Simulation summary

Compound	Space group	experiment	Theory	Remark	Formation energy per atom [eV per atom]
rhombohedral ordered MgSe0.75Te0.25	R3m, rhombohedral	-	BEEF-vdW	-	-1.17
BaCaZn2In2	P-3m1	-	r2SCAN	-	-0.47
monoclinic Cs2 Mg1 Pb1 S1 Se3	Cm, monoclinic	-	PBEsol	-	-0.87
orthorhombic Mg2 S1 Se2 Zn1	Imm2, orthorhombic	-	r²SCAN+SOC	-	-1.29
Ba3Sc2WO9	P-3m1	-	LDA	doubtful: it includes the strain energy of another functional's geometry	-3.46
La2Pb2SO3Cl2	Pm	-	HSE06	-	-2.15
rhombohedral C2 Si1 Ta1	R3m, rhombohedral	-	SevenNet-0 (machine-learned potential)	-	-0.13
hexagonal Au1 Lu1 Si1	P6_3/mmc, hexagonal	-	WC	-	-0.77
monoclinic As1 Bi1 Cs2 Li1 Na3	Pm, monoclinic	-	LDA	-	-0.44
trigonal C1 Hf6	P-31m, trigonal	-	LDA	doubtful: it includes the strain energy of another functional's geometry	-0.22
cubic Ca1 F6 Na1 Rb2	Fm-3m, cubic	-	LAK	doubtful: it includes the strain energy of another functional's geometry	-3.07
hexagonal Ru3 Ta1	P6_3/mmc, hexagonal	-	SevenNet-0 (machine-learned potential)	-	-0.23
Cu2SnS3	Imm2	Cu2SnS3 (Cc): formation enthalpy -264 kJ/mol (from its formation enthalpy from sulphides)	PBEsol	-	-0.37
trigonal Ca1 O6 Zn5	P31m, trigonal	-	PBEsol	-	-1.70
rhombohedral Au2 Pd1 Zn2	R-3m, rhombohedral	-	PBEsol	-	-0.32
MgCd3Hg2Se6	P3m1	-	HSE06	-	-0.72